PBE gives intermetallic MoSn2 (P6222, hexagonal) a computed smallest valence-to-conduction band gap at the same k-point of 0.330 eV.
In the lab, InSe (P-6m2) shows an optical gap of 1.9 eV (film, 2 layers, 300 K, photoluminescence). HSE06 gives a 2D slab of epsilon-indium monoselenide (2 layers) a computed smallest valence-to-conduction band gap at the same k-point of 1.828 eV.